According to HSEsol, the (100) facet of YSc2InN4 (I-4m2, tetragonal) (11.6 Å thick layer) has a computed minimum direct band gap of 1.927 eV. According to PBE, Zr3CN2 (P-3m1, trigonal) has a density of electronic states g(E) within roughly 0.2 eV on either side of the Fermi level of 0.310 states/eV per atom. At the r2SCAN level, the (001) facet of ordered Zr0.5Ti0.5O2 (P2/c, monoclinic) (7.6 Å thick layer) shows an IP of 6.38 eV. At the PET-MAD-S 1.6 (machine-learned potential) level, a substitutional germanium impurity at the aluminum site (Ge_Al) in layered hexagonal aluminum nitride (P63/mmc, hexagonal) (1 of 16 replaced) shows a substitution energy of 3.65 eV. At the r2SCAN+D3(BJ)-ATM level, the (100) facet of NbSiAs (P4/nmm, tetragonal) (10.4 Å thick layer) shows a surface formation energy of 2.23 J/m^2. At the PBE level, a substitutional chromium impurity at the rhenium site (Cr_Re) in ReFe3 (P63/mmc, hexagonal) (1 of 6 replaced) (remark: doubtful) shows a total spin moment m_s of the cell of 2.405 Bohr magnetons. At the PBE level, Sn substituting for Pb in galena (PbS) (Fm-3m) (1 in 16) shows a unit cell dimension a of 6.006 Å, a ⟨d⟩ from the doped site to its 6 NNs of 2.966 Å and a change in average atomic volume of -0.437 %. According to PBEsol, a neutral germanium-site vacancy (V_Ge) (site 8 of 9) in ordered Ge0.75Si0.25 (P3m1, trigonal) (calculated in a cell of 48 atoms) (remark: doubtful) has a total spin moment m_s of the cell of 0.222 Bohr magnetons and a maximum local spin moment of 0.045 Bohr magnetons. According to PBEsol, the (111) facet of Pd (palladium) (6.7 Å thick layer) has a workfunction of 5.40 eV. In experiments on the (111) surface of Pd (Fm-3m), the work function is 5.9 eV ((111) face). At the HSE06 level, ordered WS0.25Se1.75 (P3m1, trigonal) shows a computed widest gap in the density of states around E_F of 1.261 eV and a computed highest occupied to lowest unoccupied eigenvalue gap of 1.261 eV. According to r2SCAN, the (100) facet of ZrTiCoSi2 (I-4m2, tetragonal) (7.6 Å thick layer) has a density of electronic states g(E) within roughly 0.2 eV on either side of the Fermi level of 0.555 states/eV per atom, a spin polarization near E_F of -3.18 % and a maximum local spin moment of 0.648 Bohr magnetons. At the HSE06@PBE level, Li4NCl (R-3m, rhombohedral) shows a computed electronic band gap of 2.88 eV. According to PBE+D3(BJ), a nanosheet of TaS2 (tantalum disulfide) (R-3m, rhombohedral) (thickness of 2 layers) has a density of electronic states g(E) within roughly 0.2 eV on either side of the Fermi level of 0.486 states/eV per atom. At the r2SCAN+D3(BJ)-ATM+SOC level, W substituting for V in Nb4V2C3 (C2/m) (25% W) shows a density of electronic states g(E) within roughly 0.4 eV on either side of the Fermi level of 0.448 states/eV per atom. According to PBE, a substitutional indium impurity at the cadmium site (In_Cd) (site 3 of 6) in Cd6Se5Te (P3m1, trigonal) (1 of 18 replaced) (remark: doubtful: the moment doesn't fit the electron count, so bands are partly filled on this k-mesh) has a total spin moment m_s of the cell of 0.556 Bohr magnetons and a maximum local spin moment of 0.091 Bohr magnetons. According to rev-vdW-DF2, SiPBr (C2, monoclinic) has a volume per atom of 26.6 Å³/atom. According to AM05, a sheet of W2MoS6 (Cm) (2 layers) (remark: doubtful) has an E_vac − E_CBM of 4.24 eV. At the LDA level, vacancy-ordered double perovskite Rb2TiCl6 (Fm-3m) shows a ΔE_f of -2.18 eV/atom. Measurements on it find a formation enthalpy of -1767 kJ/mol. At the vdW-DF level, Sb substituting for Se (site 1 of 2) in InGa3Se2S2 (P3m1) (1 in 8) (remark: doubtful) shows a total spin moment m_s of the cell of 0.297 Bohr magnetons and a maximum local spin moment of 0.050 Bohr magnetons. At the PBEsol level, In2NP (P3m1, trigonal) shows a density of electronic states g(E) within roughly 0.2 eV on either side of the Fermi level of 0.127 states/eV per atom. According to LDA, the (11-20) facet of WMo2CrN4 (P-3m1, trigonal) (7.0 Å thick layer) (remark: doubtful) has a surface formation energy of 2.87 J/m^2. According to PBEsol, Lu substituting for Y in Ce2YO3 (P-3m1) (1 in 4) has a unit cell dimension a of 3.407 Å, a length of lattice vector c of 8.536 Å, a ⟨d⟩ from the doped site to its 6 NNs of 2.282 Å and a change in average atomic volume of -0.560 %. At the PET-OMat-S (machine-learned potential) level, the (110) surface of InGa (Pm-3m) (10.0 Å film) shows a surface formation energy of 0.30 J/m^2. According to PBE+D3(BJ), BiSbSe2Te (P2/m, monoclinic) has a computed widest gap in the density of states around E_F of 0.320 eV and a computed highest occupied to lowest unoccupied eigenvalue gap of 0.320 eV. In the lab, BiSbSe2Te (phase not stated) shows a band gap of 0.3 eV (single crystal, approximate, bulk gap of topological insulator). According to HSE06, the (001) surface of diamond cubic Si (Fd-3m) (12.2 Å film, hydrogen-capped) has an IP of 5.38 eV. At the PBEsol level, SnSi3CGe3 (Amm2, orthorhombic) shows a volume per atom of 19.7 Å³/atom. At the PBEsol level, a neutral aluminum-site vacancy (V_Al) (site 3 of 3) in IrCoCu2Al4 (Cmm2, orthorhombic) (calculated in a cell of 32 atoms) shows a density of electronic states g(E) within roughly 0.4 eV on either side of the Fermi level of 0.266 states/eV per atom. According to PBE, the (10-10) facet of MnBi (manganese bismuth) (P63/mmc, hexagonal) (11.2 Å thick layer) has a magnetization M of 1.79 μB per atom. At the MS2 level, a nanosheet of 2H-WSSe (1 ML) (remark: doubtful) shows an IP of 5.18 eV. According to r2SCAN, the (11-20) facet of TiCrC2 (R-3m, rhombohedral) (5.9 Å thick layer) has a workfunction of 3.97 eV. According to vdW-DF-C09, the (100) facet of LaCuOSe (lanthanum copper oxyselenide) (P4/nmm, tetragonal) (8.0 Å thick layer) has a surface formation energy of 1.09 J/m^2. At the PBEsol level, the (010) facet of ZnGeN2 (zinc germanium nitride) (P21/c, monoclinic) (15.9 Å thick layer) shows an average nearest-neighbour interatomic distance of 1.873 Å, a geometric slab thickness excluding atomic radii of 14.47 Å and a shortest nearest-neighbor distance of 1.745 Å.